{"compound": "TiRhCoAl (110)", "space_group": "P4mm", "system": "d_slab = 6.4 Å", "method": "PBEsol", "theoretical band-gap energy [eV]": 0.00}
{"compound": "ReMoO₆", "system": "sheet", "method": "PBE", "theoretical band-gap energy [eV]": 0.00}
{"compound": "CaMnSi", "space_group": "P4/nmm", "method": "PBEsol", "theoretical band-gap energy [eV]": 0.00}
{"compound": "Ag₂Cu₂Al (112̄0)", "space_group": "R3m", "system": "d_slab = 8.4 Å", "method": "PBEsol", "theoretical band-gap energy [eV]": 0.00}
{"compound": "Si₃C₂Ge (110)", "space_group": "C222₁", "system": "d_slab = 9.1 Å", "method": "LDA", "theoretical band-gap energy [eV]": 0.47}
{"compound": "TiGeSi (001)", "space_group": "C2/c", "system": "d_slab = 8.7 Å", "method": "PBE", "theoretical band-gap energy [eV]": 0.00}
{"compound": "1T-palladium ditelluride (101̄0)", "system": "d_slab = 10.6 Å", "method": "r²SCAN", "theoretical band-gap energy [eV]": 0.00, "experiment": "bulk PdTe2 (C6, P-3m1): band gap = 0 eV (a metal, no gap)"}
{"compound": "Li₂MgZrO₄ (100)", "space_group": "I4̄m2", "system": "d_slab = 4.2 Å", "method": "HSE06", "theoretical band-gap energy [eV]": 5.08}
{"compound": "rutile MgF2", "space_group": "P42/mnm", "system": "(110) surface, 13.1 Å film", "method": "HSE06@PBE", "theoretical band-gap energy [eV]": 8.24, "experiment": "bulk MgF2 (P42/mnm): band gap = 12.4 eV (reflectance)"}
{"compound": "Pt₂Rh (0001)", "space_group": "P3̄m1", "system": "d_slab = 13.6 Å", "method": "PBEsol", "theoretical band-gap energy [eV]": 0.00}
{"compound": "clinopyroxene magnesium metagermanate", "space_group": "C2/c", "method": "HSEsol", "theoretical band-gap energy [eV]": 4.20, "experiment": "MgGeO3 (Pbca): optical gap = 5.68 eV (polycrystal, 295 K, diffuse reflectance)"}
{"compound": "Cd₃Al₂SnO₈", "space_group": "Cm", "method": "revTPSS", "theoretical band-gap energy [eV]": 0.74}
{"compound": "cubic sodium bismuthide (110)", "system": "d_slab = 16.1 Å", "method": "HSE06", "remark": "doubtful: the gap is so narrow that the bands may be crossed or inverted", "theoretical band-gap energy [eV]": 0.14, "experiment": "Na3Bi (6-layer polytype, P63/mmc): band gap = 0.07 eV (film, 3 layers, 4.5 K, scanning tunnelling spectroscopy)"}
{"compound": "Ca2AgSi", "system": "(010) film, about 8 Å thick (on the ordered crystal's own axes)", "method": "PBE+rVV10L", "theoretical band-gap energy [eV]": 0.00}
{"compound": "SnSi₂Ge₃ (010)", "space_group": "Imm2", "system": "18.2 Å slab, dangling bonds saturated with H", "method": "PBEsol", "theoretical band-gap energy [eV]": 0.41}
{"compound": "TiMoPt₂Ni₂ (010)", "space_group": "Cm", "system": "d_slab = 5.5 Å", "method": "PBEsol", "theoretical band-gap energy [eV]": 0.00}
{"compound": "MgCdS2", "space_group": "P4/mmm", "method": "HSE06@PBE", "theoretical band-gap energy [eV]": 1.08}
{"compound": "stishovite (silicon dioxide)", "system": "(001) face, d_slab = 4.0 Å", "method": "PBE", "theoretical band-gap energy [eV]": 2.12, "experiment": "bulk SiO2 (P42/mnm): optical gap = 8.75 eV (single crystal, 290 K, optical absorption threshold)"}
{"compound": "Sn₂SSe (100)", "space_group": "Pmn2₁", "system": "d_slab = 8.2 Å", "method": "PBE", "theoretical band-gap energy [eV]": 0.95}
{"compound": "Hf₂TaC₃ (001)", "space_group": "I4/mmm", "system": "d_slab = 6.8 Å", "method": "PBEsol", "theoretical band-gap energy [eV]": 0.00}
{"compound": "WMoSe₃Te", "system": "sheet", "method": "HSE03", "theoretical band-gap energy [eV]": 1.65}
{"compound": "SrPbRu₂O₆", "space_group": "I4̄2m", "method": "HSEsol", "theoretical band-gap energy [eV]": 0.00}
{"compound": "Hf₂CoNi₃Si₄", "space_group": "C222", "method": "LDA", "theoretical band-gap energy [eV]": 0.00}
{"compound": "SiGe (001)", "space_group": "C2/m", "system": "20.1 Å slab, dangling bonds saturated with H", "method": "HSE06@PBE", "theoretical band-gap energy [eV]": 1.39, "experiment": "Si0.5Ge0.5 (alloy, amorphous): optical gap = 1.45 eV (film, hydrogenated a-Si,Ge:H, about 50 at.% Ge, glow discharge, Tauc plot)"}